Calculated properties

compound  symmetry  system  method  remark  maximum zone-center phonon frequency (no LO-TO splitting) [cm⁻¹]  measured
Hg2Zn3Se4Te  R3m  at 2 GPa  MACE-MPA-0 (machine-learned potential)  without LO-TO splitting  218  -
CdGaSbSe  R3m  fixed CdGaAsSe cell  DFT (r2SCAN)  without LO-TO splitting  262  -
Al3AsSb2  I-4m2  -  DFT (r2SCAN)  without LO-TO splitting  357  -
Ta2AlCo5  C222  under uniaxial strain of +2.4% in the [100] direction  MACE-MPA-0 (machine-learned potential)  without LO-TO splitting  322  -
BeHgCdO3  Imm2  -  DFT (r2SCAN)  without LO-TO splitting  704  -
ZrHf2CuN  P4/mmm  -  hybrid DFT (HSE06)  without LO-TO splitting  625  -
Hg6SSe4Te  P3m1  -  DFT-PBEsol  without LO-TO splitting  245  -
SiS2-type beryllium bromide  -  -  rev-vdW-DF2  without LO-TO splitting  581  highest zone-centre phonon 585 cm⁻¹ (powder, Raman spectroscopy)
Mg3Zn2S3Se2  R3m  under uniaxial strain of -0.75% in the [1-100] direction  DFT (r2SCAN)  without LO-TO splitting  391  -
V2Sn  I4/mmm  biaxially strained by +2% in the (100) plane, cell otherwise fixed  DFT-PBEsol  without LO-TO splitting  275  -
Pt2RhAl  P4/mmm  -  HSE12  without LO-TO splitting  252  -
NaIn3P2Te2  P-4m2  on the lattice of AgIn3P2Te2  PET-MAD-S 1.6 (machine-learned potential)  without LO-TO splitting  322  -
InAsO2  R-3m  -  DFT-PBEsol  without LO-TO splitting  533  -
ordered Hg0.5Zn0.5S  Cm  -  PET-OMat-S (machine-learned potential)  without LO-TO splitting  303  -
Ta3Cr  P4/mmm  biaxially strained by +2% in the (100) plane, cell otherwise fixed  DFT (r2SCAN)  without LO-TO splitting  242  -
rock salt chromium monocarbide  -  -  hybrid DFT (HSE06)  without LO-TO splitting  394  -
Na2HgSiS4  I-42m  under uniaxial strain of -4.5% in the [110] direction  DFT (r2SCAN)  without LO-TO splitting  545  -
Mg2PtAg  Fm-3m  -  DFT (r2SCAN)  without LO-TO splitting  285  -
anatase hafnium oxide  -  -  DFT (r2SCAN)  without LO-TO splitting  666  HfO2 (P21/c): highest zone-centre phonon 773 cm⁻¹ (Raman scattering)
Na2ScO6Br  R-3  fixed Na2ScO6I cell  SOGGA  without LO-TO splitting  665  -
K4H3F  I4/mmm  -  DFT (r2SCAN)  without LO-TO splitting  655  -
YPtSn  P63mc  -  DFT (r2SCAN)  without LO-TO splitting  182  -
CaLaAuCu  F-43m  -  PET-OMAD-S (machine-learned potential)  without LO-TO splitting  170  -
CsLiZnTe2  P3m1  -  DFT-PBEsol  without LO-TO splitting  329  -
Cu4SiGeS6  Cm  fixed Cu4SiGeSe6 cell  PET-OMat-S (machine-learned potential)  without LO-TO splitting  466  -
MgHfCu4Zn2  P4/mmm  -  MACE-MPA-0 (machine-learned potential)  without LO-TO splitting  255  -
BaLaCu2As2  P-3m1  -  DFT-PBEsol  without LO-TO splitting  220  -
Ti4VC4  I4/m  -  hybrid DFT (HSE06)  without LO-TO splitting  759  -
YPt3P  I4mm  -  DFT-PBEsol  without LO-TO splitting  462  -
MgZn3Zr4Rh4  I4mm  under uniaxial strain of -0.8% in the [001] direction  DFT-PBEsol  without LO-TO splitting  322  -
Cd3SnSe4  I-42m  under uniaxial strain of -2% in the [100] direction  DFT-PBEsol  without LO-TO splitting  177  -
In2SnS  I-42d  -  DFT-PBEsol  without LO-TO splitting  227  -